First-principles data

crystal & space group & theory & volume [Å³ per atom] & measured \\
\hline
β-vanadium pentoxide & P21/m & PET-OMAD-S+D3(BJ) (machine-learned potential) & 10.9 & V2O5 (Pmmn): volume 12.80 Å³/atom (292 K, diffraction) \\
Ruddlesden–Popper Sr3Ti2O7 & - & r²SCAN+D3(BJ) & 12.8 & volume 12.92 Å³/atom (diffraction) \\